- La₂Ti₃O₉ in Cmmm: r2SCAN crystallographic density D_x 5.35 g cm⁻³, ΔE vs. competing phases 39 meV/atom, cohesive energy per atom 6.93 eV atom⁻¹
- CsTlWO₄ in Cm: HSEsol cell volume per atom 22 Å3/atom
- Pt₃Bi₂S₂ in I2₁3: r2SCAN crystallographic density D_x 11.56 g cm⁻³, ΔE vs. competing phases 50 meV/atom, cohesive energy per atom 4.31 eV atom⁻¹, electronic DOS g(E_F) 0.19 per eV per atom
- Ba₂CrRuO₆ in Fm3̄m, gap: own, wavelength: 589, thickness: 500: r2SCAN+U birefringence at a wavelength of 589 nm 0.000
- Tc₃Al in Fm3̄m: r2SCAN incompressibility 269 GPa
- MgZn2-type ZrFe₂: r2SCAN cell volume per atom 15 Å3/atom; vs expt.: ZrFe2 (Fd-3m): volume = 14.83 Å³/atom (diffraction)
- FeGa₂O₄ in I4₁/amd: r2SCAN+U+rVV10 calculated band gap E_g 1.3 eV
- CsVTeO₆ in Imma: r2SCAN+U cell volume per atom 14 Å3/atom